Calculated properties

With PBE0, we obtain for rhombohedral ordered GeS0.25Se0.5Te0.25 (R3m) a calculated smallest direct gap of 1.507 eV.
With HSE06+D3, we obtain for cubic Kr (Fm-3m) (at a pressure of 4 GPa) a cell parameter a of 5.117 angstrom, a theoretical density of 4.155 g/cm3, an average nearest-neighbor distance ⟨dNN⟩ of 3.618 angstrom, a distance from krypton to the closest atom in its first coordination shell of 3.618 angstrom, a longest Kr bond length in the first coordination shell of 3.618 angstrom and a volumetric change of -38.65 %. As measured, Kr (fcc, Fm-3m) at ambient pressure has a = 5.81 Å and a density of 3.07 g/cm³.
With DD-RSH-CAM, we obtain for scheelite-type LuVO4 (I41/a) a calculated smallest direct gap of 5.549 eV. Experimentally, LuVO4 (I41/amd) has a band gap of 3.87 eV (luminescence excitation spectra).
Calculations on cubic InNb3 (Pm-3n) (+0.75% strain applied along the [110] axis) with PBEsol yield a calculated band gap Eg of 0.0 eV. When unstrained InNb3 (Pm-3n) is measured, the band gap is 0 eV (a metal, no gap).
With LDA, we obtain for monoclinic C4Cl6 (C2/m) (at a pressure of 3 GPa) a hole conductivity effective mass (directional harmonic mean) of 1.502 m₀.
Calculations on Cu2HgSnS4 (Aem2) with PBEsol yield an atomic volume of 21 Å3/atom.
Calculations on rhombohedral AmAs (R-3m) with r²SCAN (remark: not the ground state; doubtful) yield a B0 of 61 GPa.
With AM05, we obtain for NaBiTi2O6 (P4mm) (remark: doubtful: it relaxed to a cell whose proportions differ from the given one's by over 8%) a calculated smallest direct gap of 2.285 eV. In the lab, Na0.5Bi0.5TiO3 (alloy, R3c) shows an optical gap of 3.03 eV (ceramic, direct-gap Tauc extrapolation, UV-visible Tauc plot).
Calculations on trigonal In3Ni2 (P-3m1) (+1.5% strain applied along the [11-20] axis) with PBEsol yield a N(E) within ~0.2 eV of EF of 0.340 states/eV per atom, an energy relative to the unstrained structure of 1.438 meV atom⁻¹ and a σ (uniaxial, tension positive) of 1.791 GPa.
With r²SCAN, we obtain for trigonal ordered Sn0.4375Ge0.4375Si0.125 (P3m1) a formation energy of 0.1 eV/atom.
With PBEsol, we obtain for YScInN3 (Imm2) (+1.5% uniaxial strain along [001], other dimensions held) a me* of 0.38 m₀.
With vdW-DF, we obtain for tetragonal ordered Mo0.5W0.5O3 (P4mm) an atomic volume of 15 Å3/atom.
With HSE06+D3(BJ), we obtain for orthorhombic RuCrTe (Cmcm) (at a pressure of 4 GPa) an atomic volume of 17 Å3/atom.
Calculations on orthorhombic Sn4Mo3ReW4 (Amm2) with PBEsol yield an atomic volume of 18 Å3/atom.
With OFR2, we obtain for triclinic C10H14MgN4O8 (P-1) (at a pressure of 3 GPa) (remark: doubtful) a hole conductivity effective mass (directional harmonic mean) of 8.214 m₀.
Calculations on arsenopyrite-type RhSb2 (-2.4% strain applied along the [100] axis) with r²SCAN yield a cell parameter a of 6.497 angstrom, a lattice constant b of 6.633 angstrom, a length of lattice vector c of 6.725 angstrom, a theoretical density of 8.752 g/cm3, an average nearest-neighbor distance ⟨dNN⟩ of 2.620 angstrom and a distance from antimony to the closest atom in its first coordination shell of 2.599 angstrom. Experimentally, RhSb2 (P21/c) has a = 6.616, b = 6.56, c = 6.686 Å (powder, on the paper's own axes). Experimentally, unstrained RhSb2 (P21/c) has a density of 9 g/cm³ (X-ray density).